Crystal, Symmetry, System, Method, Remark, Result, experiment
ordered CoGe₀.₅Si₀.₅, "P2₁/m, #11", -, optB88-vdW, -, magnetic moment 0.11 μB per atom, -
Ba2Cu2PSb, P-6m2, +2% biaxial strain in the (0001) plane, PBEsol, -, εzz (z normal to the (0001) plane) -1.984 %, -
GdYP₂, "R3̄m, #166", -, PBE, -, mean atomic volume 23.2 Å³/atom, -
ordered ZnS₀.₅Se₀.₂₅Te₀.₂₅, "P3m1, #156", ordered P3m1 structure with 10% unlike-atom pairs, PET-OMat-S (machine-learned potential), -, heat of formation -0.66 eV/atom, -
ordered Zr₀.₅Ti₀.₅C, "P4/mmm, #123", -, PBE, -, B0 228 GPa, -
Zr₃NbC₄, "R3̄m, #166", "(0001) biaxial strain, ε = -0.5%", PBE, -, "density of states N(E) averaged over approximately EF ± 0.2 eV 0.270 states/eV per atom; E(ε) − E(0) 1.082 meV/atom; average in-plane normal stress (+ tensile, − compressive) -2.607 GPa", -
Sc₂GaIn₃N₆, "Cm, #8", "(100) biaxial strain, ε = -3%", PBEsol, -, electron effective mass 0.20 m_e, -
Ge₆O, "P3̄1c, #163", -, PBEsol, -, mean atomic volume 16.6 Å³/atom, -
ordered W₀.₅Mo₀.₅O₃, "P4cc, #103", "(110) biaxial strain, ε = +2%", PBEsol, -, εzz (z normal to the (110) plane) 1.248 %, -
NbBi, "I4₁md, #109", -, PET-MAD-S 1.6 (machine-learned potential), -, shear modulus (VRH average) 63.37 GPa; VRH Young's modulus 161.9 GPa; c11 199.5 GPa; c12 115.2 GPa; c13 79.24 GPa; c33 161.4 GPa, -
KSrFe₄As₄, "C2/m, #12", -, PBE, doubtful: it includes the strain energy of another functional's geometry, heat of formation -0.39 eV/atom, -
ordered Ge₀.₂₅Si₀.₇₅, "Cm, #8", "(001)-plane biaxial strain: -3%, cell clamped out of plane", HSE06@PBE, -, calculated VBM–CBM gap 0.81 eV, -
VTi3Si2Ge2, Pm, +1.2% biaxial strain in the (010) plane, r2SCAN, -, "density of states N(E) averaged over approximately EF ± 0.2 eV 0.499 states/eV per atom; E(ε) − E(0) 3.255 meV/atom; average in-plane normal stress (+ tensile, − compressive) 2.963 GPa", -
PdAu, "R3̄m, #166", "(0001) biaxial strain, ε = +0.5%", EAM (force field), -, "E(ε) − E(0) 0.531 meV/atom; average in-plane normal stress (+ tensile, − compressive) 1.061 GPa", -
In₂AlSb₃, "I4̄m2, #119", -, PBEsol, -, θD from the mean sound velocity 220.2 K, -
Ni, Fm-3m, -, WC, -, c12 183.3 GPa; c44 146.5 GPa; maximum local spin moment 0.703 μB; Poisson's ratio νH in the Hill approximation 0.297; polycrystalline longitudinal sound velocity 6.306 km s⁻¹; polycrystalline shear wave velocity 3.389 km s⁻¹, "C12 147 GPa (fcc, single crystal), C44 125 GPa (fcc), ordered moment 0.6 μB (fcc, for Ni, 0 K, neutron diffraction), Poisson's ratio 0.312 (polycrystal, 293 K, soft), longitudinal speed of sound 6.04 km/s (polycrystal, 295 K), transverse speed of sound 3.15 km/s"